First-principles data

With r2SCAN+rVV10, we obtain for Pt$_{33}$Te$_{31}$ (R3m, rhombohedral) (no spin) a V/N of 22 Å3/atom.

With a calculation of effective masses (r2SCAN on HSE06's structure, without spin-orbit coupling), we obtain for strontium dioxide (I4/mmm, tetragonal) a VB1–VB2 splitting at the VBM of 0.00 eV.

Calculations on Hf2RuAu (P4/nmm) with DFT-r2SCAN yield a B$_0$ of 173 GPa.

Calculations on zinc metatitanate (Imma, orthorhombic) with DFT-r2SCAN yield a V/N of 11 Å3/atom.

With DFT-r2SCAN, we obtain for Pd$_{21}$Ni$_4$Zr$_7$ (P6$_3$/mmc, hexagonal) a B$_0$ of 184 GPa.

Calculations on Ti$_3$MnO$_8$ (P-4m2, tetragonal) with DFT-HSE06 yield a calculated band-gap energy of 1.7 eV.

Calculations on Zn$_2$Be (P4/mmm, tetragonal) with OFR2 yield a crystallographic density D$_x$ of 5.78 g/cm³ and a DOS at the Fermi level of 0.20 per eV per atom.

Calculations on SnThGe (Cmcm, orthorhombic) with DFT-r2SCAN yield a magnetic moment per atom of 0.0 μB per atom.

Calculations on As on Se's site in Be4Se3S (Pmn21) with the study of a defect (r2SCAN, along one configuration coordinate) yield a defect electron-phonon coupling strength (Huang-Rhys S) of 7.4 and a width of the acceptor-related luminescence band at room temperature of 0.42 eV.

Calculations on Pd$_6$PrCa (P4/mmm, tetragonal) with DFT-r2SCAN (remark: 4f moments left out) yield a magnetic moment per atom of 0.0 μB per atom.

With DFT-r2SCAN, we obtain for CuReO4 (Cmcm) an enthalpy of formation of -1.4 eV/atom.

Calculations on MgBe3Te4 (P63mc) with r2SCAN+rVV10 yield a crystallographic density D$_x$ of 4.66 g/cm³, an energy above the lowest-energy combination of other phases of 56 meV atom⁻¹ and an energy of cohesion of 3.48 eV/atom.

With DFT-r2SCAN, we obtain for ZnMn$_2$B$_2$ (Cmmm, orthorhombic) an enthalpy of formation of -0.3 eV/atom.

With r2SCAN+rVV10, we obtain for BiSc4IrSb4I30 (P1) a crystallographic density D$_x$ of 5.08 g/cm³, an energy above the lowest-energy combination of other phases of 8 meV atom⁻¹ and an energy of cohesion of 2.80 eV/atom.

With DFT-r2SCAN, we obtain for HfMoC2 (R-3m) a V/N of 11 Å3/atom.

When TiO2 (phase not stated) is measured, the shear modulus is 112 GPa (298 K, isotropic average from single-crystal elastic constants) and the Young's modulus is 290 GPa (ceramic). Calculations on titania (Pbcn, orthorhombic) with DFT-r2SCAN yield a shear modulus of 113 GPa and an E of 289 GPa.

Measurements on KVO3 (Pbcm) find a band gap of 3.1 eV (powder, 295 K, diffuse reflectance). With DFT-HSE06, we obtain for potassium vanadium trioxide (P4mm, tetragonal) a calculated E$_g$ (direct) of 2.20 eV.

With DFT-r2SCAN, we obtain for Sc7Co8Sn7 (R3) a crystallographic density D$_x$ of 6.41 g/cm³, an energy above the lowest-energy combination of other phases of 84 meV atom⁻¹, an energy of cohesion of 4.41 eV/atom and a DOS at the Fermi level of 0.54 per eV per atom.

With r2SCAN+rVV10, we obtain for the (010) facet of Cd$_6$Te$_5$S (Cm, monoclinic) an ionisation energy of 5.6 eV.

Calculations on SnIn$_6$Pb$_{11}$Te$_{12}$I$_6$ (P2, monoclinic) with r2SCAN+rVV10 yield a shear modulus of 16 GPa and an E of 41 GPa.

Calculations on CdCaSe$_2$ (P3m1, trigonal) with r2SCAN+rVV10 yield a V/N of 28 Å3/atom.

Calculations on AlZn$_2$LiS$_4$ (Pc, monoclinic) with DFT-HSE06 yield a calculated E$_g$ (direct) of 4.14 eV.

With DFT-HSE06, we obtain for pyrochlore lutetium stannate a calculated band-gap energy of 4.4 eV.

With DFT-r2SCAN, we obtain for Al$_3$IrTa$_2$ (R-3m, rhombohedral) a root mean square Fermi velocity of 3.73 10⁵ m/s, a plasma frequency ω$_p$ along a of 3.64 eV, a plasma frequency along the b axis of 3.64 eV and a ħω_p,c of 3.80 eV.